DFT results

compound  symmetry  case  expt.  theory  remark  ΔE_f [eV per atom]
Cs3KRb2O6  Imm2, no. 44  -  -  GGA-PBEsol  -  -1.07
KAlSe2  C2/c, no. 15  -  -  PET-OMat-S (machine-learned potential)  -  -1.15
RbBaTeF  P4/nmm  -  -  HSE06 hybrid DFT  -  -2.29
Co3FePdNi3  P4mm, no. 99  -  -  MACE-MPA-0 (machine-learned potential)  -  0.04
In4P2BiSb  Pm  Pm order with 83% unlike pairs  -  r2SCAN meta-GGA  -  -0.19
SnCl2 (stannous chloride)  P-3m1, no. 164  -  SnCl2 (Pnma): formation enthalpy -325.1 kJ/mol, or -1.123 eV/atom (298 K, tabulated standard enthalpy of formation)  rev-vdW-DF2  -  -1.12
GeBi2Te4  R-3m, no. 166  ordered, space group R-3m, 20% unlike pairs  GeBi2Te4 (alloy, R-3m): formation enthalpy -114 kJ/mol, or -0.1688 eV/atom (quantitative DTA)  rev-vdW-DF2  -  -0.17
YSH  P-6m2  -  -  HSE06 hybrid DFT  doubtful: it includes the strain energy of another functional's geometry  -1.73